Within DFT (r2SCAN), KTl(CN)4 [I41/a, no. 88] is found to have a volume of 20.7 Å³/atom. Measurements on it find a volume of 21.34 Å³/atom (295 K, diffraction).
Rb2PbCl6 [Fm-3m, no. 225] was studied in DFT (r2SCAN), where its volume equals 30.3 Å³/atom. Experimentally, it has a volume of 29.63 Å³/atom (diffraction).
Within r²SCAN+rVV10, LiSr3SbO6 [R-3c, no. 167] is found to have a volume of 13.9 Å³/atom.
Within hybrid DFT (HSE06), AgTa3O8 [Ibam, no. 72] is found to have a volume of 11.1 Å³/atom.
Within DFT (r2SCAN), AgPd2Se3 [P-3m1, no. 164] is found to have a volume of 20.5 Å³/atom.
NaV(HPO4)(PO4) [Pc, no. 7] was studied in r²SCAN+U, where its volume equals 10.8 Å³/atom.
Within hybrid DFT (HSE06), CsZnTiOF5 [Imma, no. 74] is found to have a volume of 15.7 Å³/atom.
Fe3GeTe2 [P63/mmc, no. 194] was studied in DFT (r2SCAN), where its volume equals 20.3 Å³/atom.
Nb4CN3 [R-3m, no. 166] was studied in DFT (r2SCAN), where its volume equals 10.9 Å³/atom.
Sr2Au9Zn3 [C222, no. 21] was studied in r²SCAN+rVV10, where its volume equals 19.0 Å³/atom.
AcHf2N3 [P-3m1] was studied in DFT (r2SCAN), where its volume equals 14.0 Å³/atom.
Zn4O3Se [I-42m, no. 121] was studied in DFT (r2SCAN), where its volume equals 14.0 Å³/atom.